Calculated properties

With PBEsol, we obtain for KC2N2I (C2/m) an atomic volume of 25.0 Å³/atom.
With MACE-MPA-0 (machine-learned potential), we obtain for RbK3Na2P2 (P3m1) an atomic volume of 31.3 Å³/atom.
Calculations on VTa4HfC6 (P-3m1) with MS-PBEl yield an atomic volume of 10.9 Å³/atom.
With optB86b-vdW, we obtain for Sc2SbBi (P63/mmc) (at 4 GPa) an atomic volume of 24.7 Å³/atom.
With PBEsol, we obtain for ZnSnSeO6 (P312) an atomic volume of 11.0 Å³/atom.
With r²SCAN, we obtain for RbNaZn2Sb2 (P-3m1) an atomic volume of 29.4 Å³/atom.
With MACE-MPA-0 (machine-learned potential), we obtain for Ba2SrS3 (P-3m1) an atomic volume of 31.8 Å³/atom.
With r²SCAN, we obtain for ScMoN3 (Ama2) (+4.5% biaxial strain in the (100) plane) an atomic volume of 13.8 Å³/atom.
Calculations on NaO (P42/mnm) with r²SCAN yield an atomic volume of 14.3 Å³/atom. In the lab, NaO (P-62m) shows a volume of 12.40 Å³/atom (diffraction).
Calculations on PtPd3 (Cmmm) with r²SCAN yield an atomic volume of 15.0 Å³/atom.
With PBEsol, we obtain for bcc Cu an atomic volume of 11.4 Å³/atom. Experiment gives Cu (Fm-3m) a volume of 11.81 Å³/atom (diffraction).
With HSE06+D3(BJ), we obtain for In2Bi2Se5 (P-3m1) an atomic volume of 25.7 Å³/atom.
Calculations on C15 ZrCo2 (Fd-3m) (-1.6% uniaxial strain parallel to [001]) with TM yield an atomic volume of 13.2 Å³/atom. In the lab, unstrained ZrCo2 (Fd-3m) shows a volume of 13.89 Å³/atom (diffraction).
With GAM, we obtain for ScCo3C (Pm-3m) an atomic volume of 10.9 Å³/atom.
With r²SCAN, we obtain for Ga2SSe2 (Imm2) an atomic volume of 24.3 Å³/atom.
Calculations on BiSb3In4O12 (Pm) with PBEsol yield an atomic volume of 13.4 Å³/atom.